Computed values

According to PBEsol, WRu2Ag in Fm-3m (remark: without LO-TO splitting) has a highest zone-center phonon frequency of 230 cm-1.
At the PBEsol level, YNi2B2C in I4/mmm (remark: without LO-TO splitting) shows a highest zone-center phonon frequency of 1288 cm-1.
At the RPBE level, fluorite-type AuIn2 ((111)-plane biaxial strain: +1%) (remark: without LO-TO splitting) shows a highest zone-center phonon frequency of 109 cm-1.
According to PBEsol, cubic Na3SbSe4 in I-43m (+1.5% biaxial strain in the (001) plane) (remark: without LO-TO splitting) has a highest zone-center phonon frequency of 247 cm-1.
At the PBEsol level, rock-salt lead monotelluride ((001)-plane biaxial strain: +2.25%) (remark: without LO-TO splitting) shows a highest zone-center phonon frequency of 46 cm-1. Experimentally, unstrained PbTe (rock salt, Fm-3m) has a highest zone-centre phonon of 18 cm⁻¹ (5 K, optical spectroscopy).
At the PBEsol level, B2NAs in #115 (remark: without LO-TO splitting) shows a highest zone-center phonon frequency of 836 cm-1.
According to r2SCAN, B2 MgY in #221 (remark: without LO-TO splitting) has a highest zone-center phonon frequency of 229 cm-1.
At the PET-OMAD-S (machine-learned potential) level, Li2CuSb in #194 (remark: without LO-TO splitting) shows a highest zone-center phonon frequency of 388 cm-1.
According to PBEsol, LiRhAl2 in #225 (remark: without LO-TO splitting) has a highest zone-center phonon frequency of 456 cm-1.
According to MACE-MPA-0 (machine-learned potential), titanium(II) fluoride in #225 (remark: without LO-TO splitting) has a highest zone-center phonon frequency of 324 cm-1.
At the PET-OMAD-S (machine-learned potential) level, zinc-blende InSb in F-43m (at 2 GPa) (remark: without LO-TO splitting) shows a highest zone-center phonon frequency of 186 cm-1. Experiment gives InSb (zinc blende, F-43m) at ambient pressure a highest zone-centre phonon of 180 cm⁻¹ (Raman spectroscopy).
At the PBEsol level, carbon in #227 (at a pressure of 8 GPa) (remark: without LO-TO splitting) shows a highest zone-center phonon frequency of 1332 cm-1. In experiments on C (diamond, Fd-3m) at ambient pressure, the highest zone-centre phonon is 1332 cm⁻¹ (single crystal, T2g, Raman).
At the PBEsol level, CuAu-type InGaAs2 (remark: without LO-TO splitting) shows a highest zone-center phonon frequency of 239 cm-1.
At the r2SCAN level, Sc2GaN3 in Immm (remark: without LO-TO splitting) shows a highest zone-center phonon frequency of 608 cm-1.
At the SevenNet-0 (machine-learned potential) level, B2 PdCu in #221 ((001)-plane biaxial strain: +1.2%) (remark: without LO-TO splitting) shows a highest zone-center phonon frequency of 193 cm-1.
At the PBEsol level, gallium(III) antimonide ((001)-plane biaxial strain: -2%) (remark: without LO-TO splitting) shows a highest zone-center phonon frequency of 227 cm-1. Experiment gives unstrained GaSb (zinc blende, F-43m) a highest zone-centre phonon of 225.6 cm⁻¹ (Raman scattering).
According to PBEsol, NbMo3N4 in #187 (remark: without LO-TO splitting) has a highest zone-center phonon frequency of 626 cm-1.
At the PBEsol level, B2AsSb in #115 ((001)-plane biaxial strain: -0.75%) (remark: without LO-TO splitting) shows a highest zone-center phonon frequency of 682 cm-1.
According to SevenNet-0 (machine-learned potential), CrB-type niobium monoboride (uniaxial [010] strain of +1%, laterally clamped) (remark: without LO-TO splitting) has a highest zone-center phonon frequency of 570 cm-1.
According to PBE+D3, rock-salt BaS in Fm-3m (-2.4% biaxial strain in the (110) plane) (remark: without LO-TO splitting) has a highest zone-center phonon frequency of 174 cm-1. In experiments on unstrained BaS (Fm-3m), the highest zone-centre phonon is 150 cm⁻¹ (infrared reflection TO mode).
At the PBEsol level, γ-titanium monoaluminide (at a pressure of 6 GPa) (remark: without LO-TO splitting) shows a highest zone-center phonon frequency of 339 cm-1.
According to PET-OMAD-S (machine-learned potential), white tin (elemental tin) (remark: without LO-TO splitting) has a highest zone-center phonon frequency of 130 cm-1. Measurements on Sn (I41/amd) find a highest zone-centre phonon of 125.1 cm⁻¹ (beta-Sn, body-centred tetragonal, 300 K, Raman scattering).
At the PBEsol level, magnesium monoxide ((110)-plane biaxial strain: +1%) (remark: without LO-TO splitting) shows a highest zone-center phonon frequency of 386 cm-1. Experiment gives unstrained MgO (rocksalt, Fm-3m) a highest zone-centre phonon of 396 cm⁻¹ (single crystal, 300 K, infrared spectroscopic ellipsometry).
According to PBE+rVV10L, fluorite-type CoSi2 in Fm-3m (-0.75% uniaxial strain along [001]) (remark: without LO-TO splitting) has a highest zone-center phonon frequency of 338 cm-1.